Calculated properties

Task: estimate the DFT (PBEsol) result for ordered In0.5Sc0.5N (space group P3m1, #156).
Answer: lowest optical phonon at the zone centre (negative if imaginary) 121.3 cm⁻¹ and mean electronic relative permittivity 6.930

Task: estimate the HSE06@PBE result for magnesium fluoride (space group Imma, #74) (starting space group Imma).
Answer: computed smallest direct gap 8.641 eV
Experiment gives MgF2 (P42/mnm) a band gap of 12.2 eV.

Q: What does SCAN give for Sr2PbZrO6 (space group Fm-3m, #225) (at 7.5 gigapascals)?
A: The mean electron mass is 0.38 electron masses.

Q: What does DFT (r2SCAN) give for LiZnAuSn (space group F-43m) (at 6 GPa)?
A: The density of states within about 0.2 eV of the Fermi level is 0.195 states/eV per atom and the mean Fermi velocity is 11.38 10⁵ m/s.

Q: What does DFT (PBEsol) give for CaZn5 (space group P6/mmm, #191)?
A: The density of states within about 0.2 eV of the Fermi level is 0.371 states/eV per atom.

Q: What does GFN1-xTB (tight binding) give for ordered Ga0.4Al0.6P0.4As0.6 (space group Cm, #8) (under biaxial strain of +3.6% in the (001) plane)?
A: The energy relative to the unstrained cell is 16.21 meV/atom and the mean in-plane stress, positive in tension is 3.103 GPa.

Q: What does DFT (PBE) give for AgAl3 (space group C2/m)?
A: The volume is 16.9 Å³ per atom.

Q: What does PBE0@PBE give for Mo4STe7 (space group Pm) (+1.2% shear strain between [100] and [001])?
A: The computed smallest direct gap is 1.831 eV.

Q: What does DFT (LDA) give for TiSiC2 (space group P6_3mc, #186)?
A: The computed band gap is 1.11 eV.

Task: estimate the DFT (LDA) result for CsLiO (space group P6_3/mmc, #194).
Answer: hole mass (harmonic mean over directions) 0.761 m_e

Task: estimate the rSCAN result for a 2D slab of NbWMo2S5Se3 (remark: doubtful).
Answer: work function 5.81 eV

Q: What does rev-vdW-DF2 give for Sc2Ge2Te5 (space group P-3m1) (+3% uniaxial strain along [1-100], other dimensions held)?
A: The mean distance to the nearest neighbour is 2.929 Å, the shortest distance from Te to its first shell of neighbours is 2.852 Å and the longest distance from Te to its first shell of neighbours is 3.127 Å.

Q: What does DFT (PBE) give for ordered SnS0.5Te0.5 (space group Pm, #6)?
A: The mean distance from the Sn site to its first shell of neighbours is 2.691 Å.

Task: estimate the rVV10 result for WPtSe4 (space group P2/m, #10) (at 1.5 gigapascals).
Answer: volume 21.9 Å³ per atom

Q: What does PBE+D4 give for gray arsenic (under uniaxial strain of -1.2% in the [1-100] direction) (remark: without LO-TO splitting)?
A: The top optical phonon is 241 cm⁻¹.
When As (R-3m) is measured, the highest zone-centre phonon is 256 cm⁻¹ (at room temperature, by Raman spectroscopy, on a single crystal).

Q: What does rev-vdW-DF2 give for Pb2SbAuTe5 (space group P3m1, #156)?
A: The energy of formation is -0.15 eV per atom.

Task: estimate the DFT (PBE) result for ordered Mg0.25Cd0.5Zn0.25O (space group Pm, #6) (under uniaxial strain of +1% in the [001] direction).
Answer: mean electron mass 0.14 electron masses

Q: What does DFT (PBE) give for InGaAlN3 (space group P3m1) (+0.75% biaxial strain in the (11-20) plane) (remark: without LO-TO splitting)?
A: The top optical phonon is 614 cm⁻¹.

Q: What does DFT (PBEsol) give for Ta3CN2 (space group Cm, #8)?
A: The density is 14.04 g/cm³, the mean distance to the nearest neighbour is 2.084 Å, the lattice constant a is 10.43 Å, the lattice constant b is 5.822 Å, the lattice constant c is 5.215 Å and the β of the conventional cell is 119.5 °.

Task: estimate the DFT (LDA) result for In2Ga3AlN6 (space group Cm, #8) (remark: doubtful: it includes the strain energy of another functional's geometry).
Answer: energy of formation -0.71 eV per atom

Q: What does DFT (r2SCAN) give for Li3VO4 (space group Pmn21) (remark: doubtful: it includes the strain energy of another functional's geometry)?
A: The energy of formation is -2.60 eV per atom.

Q: What does DFT (PBE) give for platinum (space group Fm-3m, #225)?
A: The bulk modulus is 249 GPa.
Experimentally, it has a bulk modulus of 278.3 GPa (300 K).

Task: estimate the rev-vdW-DF2 result for Ba3ZrTi2O9 (space group Pmm2, #25) (under uniaxial strain of +2% in the [001] direction).
Answer: mean electron mass 0.71 electron masses

Q: What does PET-OMAD-S (machine-learned potential) give for B2 ScAl (under biaxial strain of +4.5% in the (111) plane)?
A: The volume is 20.3 Å³ per atom.